Simulation summary

PBEsol predicts that TiMoSi3C5 [P3m1] (+2% biaxial strain in the (0001) plane) has a calculated band gap of 0.0 eV.

r2SCAN predicts that AgZr<sub>5</sub> [P4/mmm] has a calculated band gap of 0.0 eV.

HSE06 gives GeSe<sub>2</sub>O<sub>6</sub> [P2<sub>1</sub>/c] (-1% biaxial strain in the (100) plane) a calculated band gap of 5.9 eV. Measurements on unstrained GeSe2O6 (P21/c) find a band gap of 5.27 eV (powder, optical diffuse reflectance).

HISS gives ordered MoAs<sub>0.5</sub>P<sub>0.5</sub> [Pmc2<sub>1</sub>] a calculated band gap of 0.0 eV.

HISS gives NiTa<sub>3</sub> [Pm-3n] a calculated band gap of 0.0 eV.

HSE06 gives Sn<sub>2</sub>ZnZr [P4/mmm] (on the lattice of ZrZnAl2) a calculated band gap of 0.0 eV.

HSE06 gives ZnSrO<sub>2</sub> [R-3m] a calculated band gap of 3.8 eV. In the lab, ZnSrO2 (Pnma) shows a band gap of 3.95 eV (nanostructure, optical absorption edge).

HSE06 predicts that Al5AsSb4 [Imm2] (at 1 GPa) has a calculated band gap of 1.6 eV.

HSE06 gives NbKO<sub>2</sub> [R3m] a calculated band gap of 2.0 eV.

r2SCAN0 gives MoW<sub>3</sub>S<sub>3</sub>Se<sub>5</sub> [P3m1] (at 4.5 GPa) a calculated band gap of 1.5 eV.

HSEsol gives Li<sub>2</sub>RbCs<sub>3</sub>P<sub>2</sub> [Pm] (+3% uniaxial strain along [100]) a calculated band gap of 1.5 eV.

MS1 gives PdPt2Bi2 [R-3m] a calculated band gap of 0.0 eV.